DFT results

HSE06 gives Ba2Ag4Zn2SiGe (space group Pmm2) (m/n superlattice, m = 1, n = 1) a formation energy of -0.2 eV/atom.
r2SCAN predicts that Ti3Ag (space group Pm-3n) has a volume of 17 Å³/atom. In experiments on Ti3Ag (P4/mmm), the volume is 17.31 Å³/atom (diffraction).
PBEsol gives PtSe2 (space group Pa-3) a formation energy of -0.2 eV/atom.
LDA predicts that BiSbO4 (space group I4_1/a) (remark: doubtful: it includes the strain energy of another functional's geometry) has a formation energy of -1.6 eV/atom.
LDA predicts that cubic InN has a bulk modulus of 147 GPa. In the lab, InN (wurtzite, P63mc) shows a bulk modulus of 140 GPa (300 K, adiabatic, derived from measured elastic constants).
HSE06 gives MgZrO3 (space group R3c) (remark: doubtful) a hole mass (harmonic mean over directions) of 2.175 m_e.
HSE06 gives ordered Mg0.5Cd0.5Te (space group Pmmm) (m/n superlattice, m = 3, n = 3) a calculated band gap of 0.0 eV.
HSE06 gives WRh2Ni (space group Amm2) (remark: doubtful: the average over energy may be far from the value at the Fermi level itself, and can even change the other way) a density of states within about 0.4 eV of the Fermi level of 0.420 states/eV per atom.